DFT results

crystal & symmetry & system & experiment & theory & remark & calculated energy gap [eV] \\
\hline
Al2Co3Ti & P4/mmm, tetragonal & - & - & r2SCAN & - & 0.00 \\
Hg3SSe2 & P3m1 & +2% uniaxial strain along [0001] & - & HSE06 & - & 0.00 \\
MnCdNi2 & I4/mmm & on the lattice of MnCdAl2 & - & HSE06 & - & 0.00 \\
Cd2Mg3Te6Zn & P-4m2, tetragonal & uniaxial strain ε = +1% along [001] & - & r2SCAN & - & 1.99 \\
BaLiP & P63/mmc, hexagonal & - & - & HSE06 & - & 1.64 \\
Ge3H3O6Sc & R3m, rhombohedral & - & - & PBE0 & - & 3.76 \\
Bi6O8Se & R-3 & on the lattice of Bi6O8S & - & GW (G0W0@HSE06) & - & 2.99 \\
In2PbMo2O8 & R-3m & - & - & HSE06 & - & 2.93 \\
AuNiPt2Sc4 & R-3m, rhombohedral & pressure: 8 GPa & - & mBEEF & - & 0.00 \\
Ta2MoS4Te2 & P3m1 & - & - & HSE06+D3(BJ) & - & 0.00 \\
BGaIn2Sb4 & I-42m, tetragonal & - & - & HSE06 & - & 0.25 \\
YScO4 & Cm & +0.5% biaxial strain in the (001) plane & - & DD-r²SCANH & - & 6.19 \\
lead metastannate & C2/m, monoclinic & (001) biaxial strain, ε = +1.5% & unstrained PbSnO3 (Fd-3m): band gap = 2.8 eV (powder, UV-vis diffuse reflectance) & revPBE0 & doubtful: the k-points may have missed a band edge, or a crossing of bands & 3.79 \\
Ge2PbSSe2 & Imm2, orthorhombic & - & - & HSE06 & - & 0.73 \\
HS2V & R3m, rhombohedral & uniaxial strain ε = +1% along [1-100] & - & B1WC & - & 1.85 \\
Sc2SeSi & R-3m, rhombohedral & under uniaxial strain of +3% in the [11-20] direction, other dimensions fixed & - & HSE06 & - & 0.00 \\